orthorhombic V2O5 [Pmmn, orthorhombic], at a pressure of 0.5 GPa by PBE+D3(BJ) (remark: doubtful) -> lattice constant c 4.304 Å; vs expt.: V2O5 (alpha, orthorhombic layered, Pmmn): a = 11.512, b = 4.371, c = 3.564 Å (Pmnm setting, X-ray diffraction, on the paper's own axes)